First-principles data

We ran HSE on the (110) surface of NaTaN2 (I-42d) (7.5 Å film) and found that its average nearest-neighbor distance is 2.008 Å, its film thickness (nucleus to nucleus) is 6.042 Å and its min. internuclear distance is 1.782 Å.
When the (010) orthorhombic ZnGaNO surface (No. 26) (16.7 Å thin film) is calculated with HSE, the surface energy is 1.44 J/m².
When hexagonal WC (P-6m2) is calculated with v2-sregTM, the average DOS within approximately ±0.4 eV of the Fermi level is 0.151 states/eV per atom.
We ran r²SCAN on a Sc(Mo) center in tetragonal SrMoO4 (on 1 of 4 sublattice sites) and found that its lattice parameter along the a axis is 5.478 Å, its c is 11.97 Å, its average distance from the dopant site to its 4 nearest neighbors is 1.995 Å and its ΔV/V (per-atom volumes) is 2.003 %.
When orthorhombic Mn4OsGe (No. 65) is calculated with GGA-PBEsol (remark: doubtful: it relaxed to a cell whose proportions differ from the given one's by over 8%), the magnetic moment per atom is 0.19 Bohr magnetons per atom.
When cubic Tl2CdMnF6 (No. 225) is calculated with r²SCAN, the lattice parameter along the a axis is 8.644 Å.
When the (100) tetragonal Pt4Cu3Sn surface (No. 139) (10.0 Å thin film) is calculated with r²SCAN, the average nearest-neighbor distance is 2.620 Å, the film thickness (nucleus to nucleus) is 8.540 Å and the min. internuclear distance is 2.580 Å.
When monoclinic PbO2 (No. 12) is calculated with r²SCAN, the cell volume per atom is 14.7 Å³/atom. In the lab, PbO2 (P42/mnm) shows a volume of 13.88 Å³/atom (diffraction).
When a neutral O(i) center in 2H-VSe2 (No. 194) (supercell size: 24 atoms) is calculated with SCAN0, the net μ_spin per cell is 6 Bohr magnetons and the highest spin moment of any atom is 1.588 Bohr magnetons.
When the (010) orthorhombic Ca4AuSnN2 surface (No. 38) (7.0 Å thin film) is calculated with r2SCAN+SOC, the average DOS within approximately ±0.2 eV of the Fermi level is 0.370 states/eV per atom.
We ran r²SCAN on orthorhombic Hf3Ni2Ge3 (No. 63) and found that its average DOS within approximately ±0.4 eV of the Fermi level is 0.502 states/eV per atom.
When the (010) orthorhombic HfNb11 surface (No. 65) (7.0 Å thin film) is calculated with HSE, the average DOS within approximately ±0.2 eV of the Fermi level is 0.942 states/eV per atom.
When the (100) surface of YSc2N3 (Pmmn) (6.5 Å film) is calculated with GGA-PBEsol, the calculated smallest valence-to-conduction band gap at the same k-point is 0.903 eV.
We ran HSE on hexagonal TaNi6Zn (No. 187) and found that its average DOS within approximately ±0.4 eV of the Fermi level is 0.343 states/eV per atom.
We ran MACE-MPA-0 (machine-learned potential) on orthorhombic YNbN2O (No. 26) and found that its bulk elastic modulus is 118 GPa.
We ran GGA-PBEsol on the (11-20) trigonal SrTa2O6 surface (No. 162) (7.9 Å thin film) and found that its surface energy is 0.99 J/m².
We ran r²SCAN on a neutral v(Ru) center in cubic Ba2RuH6 (No. 225) (36 atoms per supercell, pure elements as reference) and found that its energy of formation is 6.29 eV.
We ran r²SCAN on chalcopyrite AgInTe2 and found that its cell volume per atom is 34.1 Å³/atom. Experiment gives it a volume of 33.02 Å³/atom (diffraction).
When a neutral v(Ge) center in hexagonal Mn6Ge2P (No. 189) (supercell size: 27 atoms) is calculated with r²SCAN, the average DOS within approximately ±0.4 eV of the Fermi level is 0.395 states/eV per atom, the degree of spin polarisation around E_F is -43.98 %, the net μ_spin per cell is 56.32 Bohr magnetons and the highest spin moment of any atom is 3.549 Bohr magnetons.
When a neutral v(Nb) center in orthorhombic YNbN2 (No. 62) (32 atoms per supercell, pure elements as reference) is calculated with r²SCAN, the energy of formation is 3.21 eV.
We ran HSE06+D3 on a free-standing 2D crystal of monoclinic ordered Sn0.5Ge0.5SSe (No. 8) (2 layers thick) and found that its average nearest-neighbor distance is 2.493 Å, its vertical height h between the lowest and highest atoms is 9.159 Å and its mean interlayer distance is 6.197 Å.
When a free-standing 2D crystal of monoclinic Sb3AsS6 (No. 11) (1-layer-thick film) is calculated with r2SCAN+D3(BJ) (remark: doubtful: it includes the strain energy of another functional's geometry), the formation energy is -0.21 eV/atom.
We ran r²SCAN on a neutral Mo-on-Si antisite (next to 1 Mo, 5 Si and 4 Zr) in Zr2MoSi6 (C222) (36-atom cell, from the pure elements) and found that its energy of formation is 2.35 eV.
When a Ga(Sn) center in monoclinic Cs2Au2SnS4 (No. 15) (on 1 of 4 sublattice sites) is calculated with mBEEF, the net μ_spin per cell is 1.004 Bohr magnetons and the highest spin moment of any atom is 0.283 Bohr magnetons.
We ran MS1 on an In(Sn) center in rhombohedral Ga2SnI6 (No. 146) (on 1 of 4 sublattice sites) and found that its calculated largest energy gap near the Fermi level is 1.408 eV and its calculated occupied-unoccupied gap is 0.329 eV.
When a neutral Al interstitial in In2AlAsSb2 (I-4m2) (30-atom cell, from the pure elements) is calculated with r²SCAN, the energy of formation is 2.49 eV.
When a Pd(Au) center (4-fold site) in orthorhombic BaAu2GaSi (No. 67) (on 1 of 12 sublattice sites) is calculated with HSE, the average DOS within approximately ±0.4 eV of the Fermi level is 0.424 states/eV per atom.
We ran r²SCAN on the (10-10) surface of La3Te2S (P-3m1) (11.2 Å film) and found that its surface energy is 0.99 J/m².
We ran HSEsol on a Pb(Ga) center in rhombohedral Ti3GaC (No. 166) (on 1 of 7 sublattice sites) and found that its average DOS within approximately ±0.4 eV of the Fermi level is 0.438 states/eV per atom.
When the (010) orthorhombic PdNiGeSi surface (No. 26) (11.8 Å thin film) is calculated with r²SCAN, the work function Φ is 4.27 eV.
When cubic YAg2Al (No. 225) is calculated with HISS, the calculated energy band gap is 0.00 eV.
When the (010) orthorhombic YPd6Zn5 surface (No. 65) (6.2 Å thin film) is calculated with r²SCAN, the average nearest-neighbor distance is 2.669 Å, the film thickness (nucleus to nucleus) is 4.516 Å and the min. internuclear distance is 2.615 Å.